Computed values

chalcopyrite SnMgAs2(110) slab, 4.3 Å thick film by revPBE+D3(BJ) (remark: doubtful: it includes the strain energy of another functional's geometry) → surface energy σ 0.72 J/m²
GaPtY(10-10) slab in P-62m, 18.9 Å thick film by PBEsol → surface energy σ 1.65 J/m²
NbTaY2O8 in C2 by r2SCAN → ⟨ε_∞⟩ 4.385, static refractive index n(0) averaged over directions 2.094
Sc5YN6 in C2/m by PBE → B_0 189 GPa
tungsten mononitride in P63mc by MACE-MPA-0 (machine-learned potential) → formation energy -0.16 eV atom⁻¹; vs lab value: WN (phase not stated): formation enthalpy = -24 kJ/mol
antimony(III) selenide in Pnma, two-dimensional crystal, 1L nanosheet by rev-vdW-DF2 → ionization potential 5.51 eV; vs lab value: Sb2Se3 (orthorhombic, Pbnm setting, Pnma): ionisation energy = 5.13 eV ((100) face, XPS valence band edge and secondary electron cut-off)
1T-PtSe2 in P-3m1, neutral Se-on-Pt antisite, under +1.5% of biaxial strain in the (0001) plane, 27-atom cell by GFN1-xTB (tight binding) (remark: doubtful: the average over energy may be far from the value at the Fermi level itself, and can even change the other way) → density of states within about 0.4 eV of the Fermi energy 0.294 states/eV per atom
NiRuSi4 in P4/mmm by PBEsol → lowest ω_opt(Γ) (< 0 if imaginary) 131.4 cm^-1
GaAlB4N6 in P3m1, Si substituting for B (site 3 of 4), 25% Si by r2SCAN+rVV10 → calculated largest E_g near the Fermi energy 2.421 eV, calculated gap between the highest occupied and lowest unoccupied levels 0.000 eV
K4ICl3 in Pm-3m, neutral O_{i} defect, cell size N_atoms = 32 by PBE0@PBE → calculated largest E_g near the Fermi energy 5.042 eV, calculated gap between the highest occupied and lowest unoccupied levels 5.042 eV
Zn2NiMnTe4 in Pmm2, P_{Te} defect (next to 2 Mn and 2 Zn), biaxial ε_∥ = +2% on (001) ≡ {001}_tet, 25% P by r2SCAN (remark: doubtful: the moment doesn't fit the electron count, so bands are partly filled on this k-mesh) → net spin magnetic moment per cell 5.024 μB, highest spin moment of any atom 3.879 μB
Sn2HfS6 in R-3 by PET-OMat-S+D3(BJ) (machine-learned potential) → formation energy -0.87 eV atom⁻¹
NbTiZrN3 in I4mm by PBEsol → lattice parameter along the a axis 3.109 Å, c 13.16 Å
SnGeSb4Se8 in Cm, two-dimensional crystal, 1L nanosheet by vdW-DF-cx (remark: doubtful) → electron affinity 5.40 eV
corundum-type indium sesquioxide(0001) slab, 4.9 Å thick film by LDA → surface energy σ 1.52 J/m²
Ga6P5As in R3, Al substituting for Ga (site 3 of 4), 1 in 12 by PBEsol (remark: doubtful: it includes the strain energy of another functional's geometry) → substitution energy -0.38 eV
MgLiF3 in Cmcm by PET-MAD-S 1.6 (machine-learned potential) → ω_max(Γ) of the simulation cell 539.6 cm^-1
AlGaO3 in Cc, N_{O} defect (next to 1 Al and 2 Ga), site fraction 1/24 by HSE06@PBE → calculated gap between the highest occupied and lowest unoccupied levels 3.085 eV, net spin magnetic moment per cell 1 μB, highest spin moment of any atom 0.290 μB
GeSi5 in C2/m, As_{Si} defect (site 4 of 5), 3.33% As substitution by LDA → calculated gap between the highest occupied and lowest unoccupied levels 0.000 eV
ε-tantalum(III) nitride in P-62m by optB88-vdW (remark: doubtful: it includes the strain energy of another functional's geometry) → formation energy -1.56 eV atom⁻¹; vs lab value: TaN (hexagonal): formation enthalpy = -251 kJ/mol, or -1.3 eV/atom (298 K)
H2CrO2 in Cmc21, two-dimensional crystal, 1L nanosheet by r2SCAN (remark: not the ground state) → CBM effective mass 0.68 m₀
ZrSnSi2SO7 in Cm by LDA → V/N 12.3 A^3/atom
Ga2InSc3N6 in Cm, neutral In_{Sc} defect (site 2 of 3), pure-element reservoirs, 24-atom supercell by PET-OMAD-S (machine-learned potential) → E_f 4.75 eV
Sn8Cu5Au3 in P2/m by r2SCAN (remark: doubtful: the k-mesh, or the interpolation on it, may be too coarse) → lattice parameter along the a axis 5.210 Å, unit-cell parameter b 4.186 Å, c 14.79 Å, cell angle beta (conventional cell) 90.38 deg